| formula | space group | case | functional | remark | highest phonon wavenumber at q = 0 (without LO–TO splitting) [cm^-1] | measured |
|---|---|---|---|---|---|---|
| rock-salt SrSe | Fm-3m, No. 225 | - | DFT (r2SCAN) | without LO-TO splitting | 136 | zone-centre TO phonon 141 cm⁻¹ |
| Y2Ni2O3S3 | P-4m2, No. 115 | - | CHGNet 0.3.0 (machine-learned potential) | without LO-TO splitting | 518 | - |
| Cd2CuGeO4 | Cm, No. 8 | - | SevenNet-0 (machine-learned potential) | without LO-TO splitting | 629 | - |
| InAlSb2 | P3m1 | +0.75% uniaxial strain along [11-20] | PET-MAD-S 1.6 (machine-learned potential) | without LO-TO splitting | 310 | - |
| Al2AsSb | R3m | +3% uniaxial strain along [11-20] | DFT (LDA) | without LO-TO splitting | 361 | - |
| GaTe | - | isolated sheet, biaxial in-plane strain ε = +0.8% | PET-OMat-S+D3(BJ) (machine-learned potential) | without LO-TO splitting | 277 | - |
| C | Fd-3m, No. 227 | - | PBE+D3(BJ) | without LO-TO splitting | 1306 | highest zone-centre phonon 1331 cm⁻¹ (diamond, Raman) |
| rock-salt InN | - | at a pressure of 12 GPa | TPSS | without LO-TO splitting | 348 | InN (F-43m): highest zone-centre phonon 457 cm⁻¹ (film, Raman scattering) |
| NaZrS2 | R3m, No. 160 | - | PET-OMat-S (machine-learned potential) | without LO-TO splitting | 328 | - |
| ordered Si0.5Ge0.5 | P3m1, No. 156 | +3.6% [11-20] uniaxial strain | Tersoff (force field) | without LO-TO splitting | 497 | Si0.5Ge0.5 (diamond-type random alloy, Fd-3m): highest zone-centre phonon 490 cm⁻¹ (film, 300 K, Raman scattering) |
| InBeAs | P63/mmc | - | DFT-PBEsol | doubtful; without LO-TO splitting | 681 | - |
| wurtzite BeTe | - | - | DFT-PBEsol | without LO-TO splitting | 510 | BeTe (F-43m): highest zone-centre phonon 461 cm⁻¹ (film, Raman scattering) |
| ordered LiCl0.5Br0.5 | P3m1, No. 156 | (0001) in-plane biaxial strain of +2% | revPBE+D3(BJ) | without LO-TO splitting | 372 | - |
| L10 NiZn | P4/mmm, No. 123 | +3% biaxial strain in (001), no Poisson relaxation | PET-MAD-S 1.6 (machine-learned potential) | without LO-TO splitting | 232 | - |
| Sr2HfTiO6 | I4/m | - | SevenNet-0 (machine-learned potential) | without LO-TO splitting | 793 | - |
| PtS2 | P-3m1, No. 164 | - | DFT (LDA) | without LO-TO splitting | 336 | PtS2 (P-3m1): highest zone-centre phonon 343 cm⁻¹ (film, Raman) |
| Ru2PtCuAl2 | P-4m2, No. 115 | - | MACE-MPA-0 (machine-learned potential) | without LO-TO splitting | 331 | - |
| KYHf2O6 | Amm2, No. 38 | - | MACE-MPA-0 (machine-learned potential) | without LO-TO splitting | 776 | - |
| CdMnSSe | R3m | - | MACE-MPA-0 (machine-learned potential) | not the ground state; without LO-TO splitting | 203 | - |
| Zn2SSe | P3m1 | - | PET-MAD-S 1.6 (machine-learned potential) | without LO-TO splitting | 327 | - |
| ordered Mg0.5Zn0.5O | P4/mmm, No. 123 | under uniaxial strain of +2% in the [100] direction, other dimensions fixed | PET-OMAD-S (machine-learned potential) | without LO-TO splitting | 497 | - |
| Ga3AlAs2Sb2 | Pmm2 | - | PET-OMAD-S (machine-learned potential) | without LO-TO splitting | 346 | - |
| PtNiSi2 | Pmc21, No. 26 | at a pressure of 10 GPa | DFT (r2SCAN) | without LO-TO splitting | 435 | - |
| ordered TiSn0.5Ge0.5O4 | Cmm2, No. 35 | - | DFT-PBEsol | without LO-TO splitting | 780 | - |